Calculations on lanthanum scandium indium nitride (La5ScIn2N2) (I4/mmm, #139) with SevenNet-0 (machine-learned potential) yield a volume of 25.6 Å³ per atom.

Calculations on Hg2PI2 (P-1, #2) with HSE06+D3(BJ) yield a volume of 31.0 Å³ per atom.

With r2SCAN+SOC, we obtain for the Ti-Ru-Rh-Al compound TiRu2RhAl2 (Cmmm, #65) a volume of 13.6 Å³ per atom.

Calculations on Mg4PdIn (I422) with r2SCAN (remark: without LO-TO splitting) yield a highest zone-center phonon frequency of 270 cm⁻¹.

With r2SCAN, we obtain for stannite CdCu2GeS4 a hole mass (harmonic mean over directions) of 0.360 m_e.

With HSE06, we obtain for the Mg-Ti-Cu-Zn compound MgTiCuZn (F-43m, #216) a density of states within about 0.2 eV of the Fermi level of 0.416 states/eV per atom and a mean Fermi velocity of 5.524 10⁵ m/s.

Calculations on the Ti-Cu-Al compound TiCu2Al3 (P4/mmm, #123) with PET-OMat-S (machine-learned potential) yield a bulk modulus of 119 GPa.

Calculations on indium gallium antimonide (InGa4Sb5) (I-4, #82) with PBEsol yield a formation energy of -0.11 eV per atom.

With LDA, we obtain for the Au-Zn compound AuZn5 (P-62m, #189) a volume of 13.8 Å³ per atom.

With mBEEF, we obtain for In3CuCl4 (I-42m) a volume of 36.8 Å³ per atom.

With SevenNet-0 (machine-learned potential), we obtain for InLuOS (Cmme, #67) a formation energy of -1.91 eV per atom.

With HSE06, we obtain for ThNBr (P4/nmm, #129) ((001) plane strained biaxially by -1.5%) (remark: doubtful: it relaxed to a cell whose proportions differ from the given one's by over 8%; without LO-TO splitting) a highest zone-center phonon frequency of 630 cm⁻¹.

Calculations on Eu2O2Se (P-3m1) (-3% uniaxial strain along [11-20], other dimensions held) with SevenNet-l3i5 (machine-learned potential) yield an energy relative to the unstrained cell of 5.917 meV/atom and a uniaxial stress, positive in tension of -3.317 GPa.

Calculations on strontium calcium iodide (SrCaI4) (Cmmm, #65) with GW (G0W0 from r2SCAN) yield a calculated smallest direct gap of 6.168 eV.

With B3PW91, we obtain for magnesium cadmium selenide (MgCd3Se4) (P-43m, #215) (keeping the MgCd3S4 lattice) a calculated band gap of 2.73 eV.

With PBEsol, we obtain for rhombohedral NbKO3 (R3m, #160) (+2% (11-20) biaxial strain, out-of-plane dimension fixed) (remark: without LO-TO splitting) a highest zone-center phonon frequency of 588 cm⁻¹. As measured, unstrained NbKO3 (R3m) has a highest zone-centre phonon of 600 cm⁻¹ (A1(TO) frequency).

Calculations on Cd2CaC3N6 (C2/m, #12) with PBEsol (remark: doubtful: it relaxed to a cell whose proportions differ from the given one's by over 8%) yield a mean electron effective mass of 0.72 electron masses.

Calculations on Ga2MgSiN4 (I-42m, #121) (at p = 9 GPa) with PBEsol yield a calculated smallest direct gap of 3.311 eV.

Calculations on strontium zirconium lead oxide (Sr4Zr3PbO12) (P-1, #2) with SevenNet-0 (machine-learned potential) yield a volume of 14.5 Å³ per atom.

With optPBE-vdW, we obtain for the Nb-Ag-Ni compound NbAgNi4 (F-43m, #216) a lowest optical phonon at the zone centre (negative if imaginary) of 92.42 cm⁻¹.

Calculations on indium gallium phosphide (InGa6P7) (R3m, #160) (+2% (0001) biaxial strain, out-of-plane dimension fixed) with LDA yield a calculated band gap of 0.90 eV.

Calculations on the Co-Ni-Al compound CoNi2Al (R-3m, #166) with r2SCAN yield a formation energy of -0.11 eV per atom.

With PET-OMAD-S+D3(BJ) (machine-learned potential), we obtain for sodium yttrium bismuth telluride (Na2YBiTe4) (P2/m, #10) (remark: without LO-TO splitting) a highest zone-center phonon frequency of 179 cm⁻¹.

Calculations on MgLu2GeO6 (R3) with r2SCAN yield a volume of 11.1 Å³ per atom.

With r2SCAN, we obtain for monoclinic In2Ge2O7 (sheared by +1.2% between the [100] and [010] axes) (remark: without LO-TO splitting) a highest zone-center phonon frequency of 1020 cm⁻¹.

Calculations on barium tantalum niobium oxide (BaTaNbO6) (Cm, #8) with HSE06 yield a calculated band gap of 5.17 eV.

Calculations on the Mn-Co-Al compound Mn2CoAl (F-43m, #216) with MACE-MPA-0 (machine-learned potential) yield a lowest optical phonon at the zone centre (negative if imaginary) of 165.1 cm⁻¹.

Calculations on the Sc-Hf-Ti compound ScHf4Ti (Amm2, #38) with PET-OMAD-S (machine-learned potential) yield a volume of 21.0 Å³ per atom.

With PBEsol, we obtain for rocksalt BaTe a shear modulus (Hill average) of 17.80 GPa, a Young's modulus (Hill average) of 45.07 GPa, an elastic constant C11 of 78.52 GPa, an elastic constant C12 of 8.97 GPa, an elastic constant C44 of 10.96 GPa and a highest zone-centre vibration of the computed cell of 103.1 cm⁻¹.

With PBEsol, we obtain for Mg3Cd3S2Se4 (P3m1, #156) a formation energy of -0.93 eV per atom.

With rVV10, we obtain for Ti2SSe2Te (P3m1, #156) a density of states within about 0.2 eV of the Fermi level of 0.411 states/eV per atom, a shear modulus (Hill average) of 20.86 GPa, a Young's modulus (Hill average) of 52.55 GPa, an elastic constant C11 of 99.09 GPa, an elastic constant C12 of 26.50 GPa and an elastic constant C13 of 15.50 GPa.

With WC, we obtain for Al2In2N3As (C2, #5) (remark: doubtful: the gap is so narrow that the bands may be crossed or inverted) a calculated band gap of 0.08 eV.